Ho1 Mg2 in Fd$\bar{3}$m by PBEsol => calculated density 4.588 g/cm3, mean nearest-neighbor separation 3.185 Å, lattice parameter a 8.519 Å, Mg-site bond length averaged over the 6 nearest neighbours 3.012 Å
K2 O4 Te1 in I4/mmm by PBEsol => calculated density 4.272 g/cm3, mean nearest-neighbor separation 2.135 Å, lattice parameter a 3.979 Å, c 13.25 Å, K-site bond length averaged over the 9 nearest neighbours 2.829 Å
Al1 Cr1 Fe1 Ru1 in F$\bar{4}$3m by TM => electronic DOS in a window of about ±0.2 eV centered on the Fermi energy 0.766 states/eV per atom, avg. Fermi velocity v$_{F}$ 1.435 10⁵ m/s, spin polarization near the Fermi level 94.78 %, highest spin magnetic moment among all atomic sites 1.205 μ_B
C4 Cl4 S3 in P$\bar{1}$, at 2 GPa by LDA => mean atomic volume 17.0 Å3/atom; vs experiment: C4 Cl4 S3 (P-1) at ambient pressure: volume 21.18 Å³/atom (180 K, diffraction)
Cd1 S4 Ti1 Tl2 in I$\bar{4}$2m by HSE06 (remark: doubtful: it includes the strain energy of another functional's geometry) => enthalpy of formation -0.83 eV/atom
ordered Mg$_{0.25}$Cd$_{0.75}$S$_{0.25}$Se$_{0.75}$ in P3m1, -4.5% biaxial strain in the (0001) plane, other dimensions held by HSE06 => mean nearest-neighbor separation 2.513 Å, minimum distance from S to its nearest neighbors 2.482 Å, longest S bond length in the first coordination shell 2.500 Å
Cu2 Ni1 Sn3 in Cmmm by HSE06 => enthalpy of formation -0.05 eV/atom
Nb3Co8Ni in P3m1, at 12 GPa by PBEsol => lattice parameter a 4.572 Å, c 7.456 Å, calculated density 9.953 g/cm3, mean nearest-neighbor separation 2.370 Å, Ni-site bond length averaged over the 16 nearest neighbours 2.682 Å